PBEsol run on Ir2Rh (space group P4/mmm), neutral Ir-on-Rh antisite, 54-atom cell, Ir-rich finished: formation energy = -0.07 eV
PBEsol run on CuZrP2 (space group P4/nmm), (100) surface, 3.6 Å film finished: computed bandgap = 0.00 eV
mBEEF run on tetragonal CaTi2Ir3 (space group P4/mmm) (remark: doubtful: it includes the strain energy of another functional's geometry) finished: enthalpy of formation = -0.74 eV per atom
r2SCAN run on Nb8Pt (space group I4/mmm), (100) surface, 9.7 Å film finished: density of electronic states g(E) within roughly 0.2 eV on either side of the Fermi level = 1.137 states/eV per atom
PBEsol run on tetragonal Ti3Au4 (space group I4/mmm) (remark: without LO-TO splitting) finished: highest optical phonon frequency at Γ = 287 cm^-1
PBEsol run on cubic ordered Hf0.75Zr0.25C (space group Pm-3m), neutral Zr-on-Hf antisite defect, periodic cell with 64 atoms (remark: doubtful: the k-mesh, or the interpolation on it, may be too coarse) finished: density of electronic states g(E) within roughly 0.4 eV on either side of the Fermi level = 0.098 states/eV per atom
MACE-MPA-0 (machine-learned potential) run on La6Ru2Zn (space group C2/m) finished: compression modulus = 34 GPa
PBEsol run on tetragonal indium (In) (space group I4/mmm), substitutional Ni dopant, 1-in-32 replacement (remark: doubtful: the k-mesh, or the interpolation on it, may be too coarse) finished: a-axis length = 3.150 Å, cell length c = 5.068 Å
PBEsol run on triclinic ordered RaI0.5Br3.5 (space group P1) (remark: doubtful: the cell and its end members may not have kept one structure) finished: energy of mixing ΔE_mix (reference states: RaI4 and RaBr4, both in space group P-1) = -26.57 meV per atom
vdW-DF-C09 run on cubic Y2ZnAl (space group Fm-3m) finished: density of electronic states g(E) within roughly 0.2 eV on either side of the Fermi level = 0.632 states/eV per atom, mean Fermi speed = 3.650 10⁵ m/s
r2SCAN+D3(BJ) run on triclinic Zr7C2N5 (space group P-1) finished: density of electronic states g(E) within roughly 0.4 eV on either side of the Fermi level = 0.287 states/eV per atom
PBEsol run on ZrNbW2N4 (space group P-6m2), neutral W-on-Nb antisite, 32-atom cell, from the pure elements (remark: doubtful) finished: formation energy = 2.37 eV
PET-OMat-S (machine-learned potential) run on FeB (space group P-6m2) finished: cell volume per atom = 8.1 Å³/atom [experiment: FeB (Pnma): volume 8.23 Å³/atom (300 K, diffraction)]
MACE-MPA-0+D3(BJ) (machine-learned potential) run on monoclinic Ga5N2PAs2 (space group Cm), neutral vacancy on the As sublattice (site 2 of 2), 30-atom supercell, referenced to the pure elements finished: formation energy = 1.02 eV
PBEsol run on tetragonal In8Al (space group I4/mmm), (100) facet, t_film = 15.2 Å finished: specific surface energy = 0.51 J/m2
PBEsol run on ScRhCu2 (space group P4/mmm), neutral Sc vacancy, 32-atom cell, from the pure elements finished: formation energy = 3.37 eV
SOGGA run on HfTiN (space group P3m1), (11-20) surface, 9.3 Å film finished: density of electronic states g(E) within roughly 0.2 eV on either side of the Fermi level = 0.824 states/eV per atom
HSE06 run on orthorhombic Sc2RhGa8 (space group Cmmm), Ta on the Sc site, 1-in-6 replacement finished: density of electronic states g(E) within roughly 0.4 eV on either side of the Fermi level = 0.270 states/eV per atom
r2SCAN run on triclinic ordered In0.125Ga0.875As0.25Sb0.75 (space group P1), neutral vacancy on the Sb sublattice (site 1 of 6), periodic cell with 32 atoms finished: average outward displacement of the defect's nearest neighbors = -0.319 Å, largest displacement of a host atom = 1.034 Å
HSE06 run on CoSb2O3Br2, Pb on the Sb site in a sheet, 25% Pb-doped (remark: not the ground state; doubtful) finished: electron affinity = 5.00 eV
PET-OMat-S+D3(BJ) (machine-learned potential) run on tetragonal BaCuAs (space group I41md), (100) facet, t_film = 4.4 Å finished: specific surface energy = 0.87 J/m2
r2SCAN run on rhombohedral Ta4Mo (space group R-3m), (0001) facet, t_film = 9.4 Å finished: mean nearest-neighbour (NN) spacing = 2.688 Å, separation of the film's two opposite outermost atomic planes = 8.008 Å, minimum atomic pair distance r_min = 2.597 Å
AM05 run on AlB2-type magnesium diboride (space group P6/mmm), Cr on the Mg site, 1-in-8 replacement finished: density of electronic states g(E) within roughly 0.4 eV on either side of the Fermi level = 0.249 states/eV per atom, spin polarization near the Fermi level = -0.34 %, total magnetization of the cell = 2.464 μB, max. atomic spin moment m_s = 2.133 μB
r2SCAN run on tetragonal BaCaPb (space group P4/nmm), (101) facet, t_film = 13.3 Å (remark: doubtful: the gap is so narrow that the bands may be crossed or inverted) finished: computed bandgap = 0.04 eV
HSE12s run on tetragonal Zr5Ru4Ni (space group P4/mmm), (110) facet, t_film = 4.5 Å (remark: doubtful: it includes the strain energy of another functional's geometry) finished: specific surface energy = 2.03 J/m2
r2SCAN run on D03 Cu3Al, Zr on the Al site, 1-in-8 replacement finished: density of electronic states g(E) within roughly 0.4 eV on either side of the Fermi level = 0.328 states/eV per atom
HSE06 run on trigonal InAl5P4Sb2 (space group P3m1) (remark: doubtful: the average over energy may be far from the value at the Fermi level itself, and can even change the other way) finished: density of electronic states g(E) within roughly 0.4 eV on either side of the Fermi level = 0.054 states/eV per atom
r2SCAN run on wolframite-type magnesium molybdate, Hf on the Mg site, 1-in-4 replacement (remark: doubtful) finished: max. atomic spin moment m_s = 0.519 μB
r2SCAN run on La5CS4 (space group I4/m) finished: enthalpy of formation = -2.03 eV per atom
HSE06 run on Ba5P4 (space group Cmce), (001) surface, 12.5 Å film finished: VBM depth below vacuum = 2.25 eV
PBEsol run on SbGaSe2Te, As on the Se site (2-fold site) in a sheet, 1-in-8 replacement (remark: doubtful: the cells may differ in a second way, such as a distortion that only some of them made, so their differences needn't come from the stated change) finished: WF = 5.41 eV
BEEF-vdW run on Ta2WMoCo8 (space group P3m1), Nb substituting for Ta (next to 12 Co, 3 Ta and 1 W), 1 in 6 finished: density of electronic states g(E) within roughly 0.4 eV on either side of the Fermi level = 1.475 states/eV per atom, spin polarization near the Fermi level = -17.95 %, total magnetization of the cell = 20.43 μB, max. atomic spin moment m_s = 1.275 μB